Q: What does r2SCAN give for Ti₃NbN₄ (#221)?
A: The net spin moment is 0.00 μB/atom.

Task: estimate the r2SCAN+rVV10 result for the (010) surface of Fe2Se3S (Pmn21) (no spin).
Answer: E_surf 1.65 J/m²

Q: What does HSE06 give for MgCd(CN₂)₂ (#166)?
A: The net spin moment is 0.00 μB/atom.

Q: What does r2SCAN give for the (11-1) surface plane of RuP (ruthenium monophosphide) (#2)?
A: The electron work function is 5.18 eV.

Task: estimate the r2SCAN+rVV10 result for BaMg₂Bi₂ (#164).
Answer: D_calc 5.93 g/cm3, formation energy with respect to competing phases -98 meV/atom and cohesive energy 2.98 eV per atom
In experiments on it, the density is 5.95 g/cm³ (Al2CaSi2 type, X-ray density).

Q: What does r2SCAN give for PbV₄O₁₂ (#60)?
A: The formation energy per atom is -2.15 eV per atom.

Task: estimate the LDA result for Mg₂B₂O (#166).
Answer: calculated band gap 0.00 eV

Q: What does r2SCAN, for the best-conducting or the mean polarisation give for Ca₂Sc₄SiSe₅ (#10) (remark: above a zero of ε1 at 1.16 eV that is too damped to count)?
A: The lowest plasmon resonance energy (max-conductivity or avg. polarization) is 17.13 eV.

Task: estimate the r2SCAN+rVV10 result for LaAlN₂ (#122).
Answer: D_calc 5.77 g/cm3, formation energy with respect to competing phases 170 meV/atom and cohesive energy 5.88 eV per atom

Task: estimate the r2SCAN result for Sr₃BN₃ (#123).
Answer: D_calc 4.27 g/cm3, formation energy with respect to competing phases -38 meV/atom and cohesive energy 4.82 eV per atom

Q: What does r2SCAN give for pyrite-type nickel diphosphide?
A: The shear modulus is 121 GPa and the tensile modulus is 288 GPa.

Task: estimate the PBEsol+DMFT at 600 K with no U on the anions result for Sr₄Fe₄O₁₁ (#65) (double counting: following, bands: pbesol, kelvin: 600, wavelength: 633).
Answer: paramagnetic band gap in the DMFT optical calculation 0.3 eV, R(633 nm) from DMFT 20 %, α(633 nm) from DMFT 14.8 per μm, photon energy at which an insulator's DMFT absorption coefficient reaches 5 μm⁻¹ 0.7 eV and α_sol (200 nm film, DMFT) 89 %

Task: estimate the HSE06+D3 result for TeO₂ (tellurium dioxide) (#15).
Answer: calculated band gap 3.85 eV
As measured, TeO2 (P43212) has a band gap of 3.69 eV (powder, 295 K, diffuse reflectance).

Q: What does r2SCAN+rVV10 give for NaLiMgSiS₄ (#7)?
A: The shear modulus is 15 GPa and the tensile modulus is 40 GPa.

Task: estimate the r2SCAN result for Sc2ZrN3 (P-3m1) (spin-orbit: if heavy).
Answer: r2SCAN electron-phonon resistivity at 300 K in the lowest-resistivity direction, including any SOC correction 14.95 μΩ-cm, r2SCAN electrical resistivity anisotropy ratio (max/min, including any SOC correction) 2.08, Ziman resistivity ρ_e-ph at T = 77 K (r²SCAN plus SOC correction, if any) 0.89 μΩ-cm, phonon-limited temperature coefficient of resistivity α (300 K) 0.482 % per K, Drude relaxation time at 300 K (r2SCAN, with any spin-orbit correction) 11.2 fs and r2SCAN plasma energy including any spin-orbit correction 4.91 eV

Task: estimate the HSE06+D3 result for GaSe (gallium(II) selenide) (#164).
Answer: calculated minimum direct energy gap 1.57 eV, calculated E_g (with SOC) 1.54 eV, D_calc 5.23 g/cm3 and formation energy with respect to competing phases 6 meV/atom
In experiments on GaSe (hexagonal, layered), the density is 5.03 g/cm³. In experiments on GaSe (layered), the band gap is 2.05 eV. In experiments on GaSe (phase not stated), the smallest direct gap is 2.11 eV (77 K, at zone centre, electroreflectance).

Task: estimate the r2SCAN+U result for MgVO₂ (#166).
Answer: formation energy per atom -2.59 eV per atom

Task: estimate the r2SCAN+U result for K₃MoO₄ (#14) (remark: the magnetic order is undecided).
Answer: net spin moment 0.12 μB/atom

Task: estimate the PBEsol result for NaCa₂Ga₂N₂F (#139).
Answer: resistivity of a square wire of width 8 nm at 300 K 21.7 μΩ-cm

Q: What does r2SCAN give for Cs₂RbCa₂VMo₂O₁₂ (#15)?
A: The net spin moment is 0.00 μB/atom.

Q: What does r2SCAN give for Ca₃Mg₆Si₅ (#99)?
A: The volume is 22.2 Å3/atom.

Q: What does SCAN give for WIrBe₂ (#225)?
A: The formation energy per atom is -0.13 eV per atom.

Q: What does r2SCAN give for CaPtIr₂O₆ (#65)?
A: The D_calc is 10.09 g/cm3, the formation energy with respect to competing phases is 17 meV/atom, the cohesive energy is 5.24 eV per atom and the electronic DOS g(E_F) is 0.41 per eV per atom.

Task: estimate the r2SCAN with the gap of HSE06, with independent particles result for Ruddlesden–Popper Ba₃Zr₂O₇.
Answer: maximum principal index of refraction at λ = 532 nm 2.07

Task: estimate the r2SCAN result for Zn2BeO3 (Imm2).
Answer: net spin moment 0.00 μB/atom

Task: estimate the HSE06 result for Be₆SiO₈ (#31).
Answer: calculated minimum direct energy gap 8.49 eV

Q: What does Eliashberg theory (on r2SCAN's linear response, with PBEsol's spin-orbit correction) give for LuZrHgTl₅ (#123) (spin-orbit: if heavy)?
A: The coherence length ξ of the defect-free superconductor from r2SCAN, with any correction for spin-orbit interaction is 153 nm, the relative width of the superconducting gap distribution on the Fermi surface in r2SCAN, with any spin-orbit coupling correction is 27 % and the λ⟨ω²⟩ is 51 meV².

Q: What does phonons alone in r2SCAN, at 300 K give for Zr₃BeSiB₄ (#174) (spin-orbit: if heavy)?
A: The ρ_ph(300 K) from r2SCAN with any SOC correction is 12.74 μΩ-cm and the electron MFP at 300 K (r²SCAN, incl. SOC correction if any) is 28.5 nm.

Task: estimate the r2SCAN result for Li₄UO₃NF (#8).
Answer: calculated minimum direct energy gap 1.71 eV

Task: estimate the r2SCAN result for the (110) surface of Ba3Sr2Ge2N6 (C2/c).
Answer: E_surf 0.78 J/m²

Q: What does Boltzmann equation in r2SCAN+U give for Sr₃Cu₂O₅ (#71)?
A: The κ_C/(κ_P + κ_C) at T = 300 K (r2SCAN+U phonon BTE) is 5.53 % and the mean relative phonon linewidth at 300 K (r2SCAN+U) is 2.3 %.

Task: estimate the rev-vdW-DF2 result for Ge₉Te (#36).
Answer: formation energy per atom 0.03 eV per atom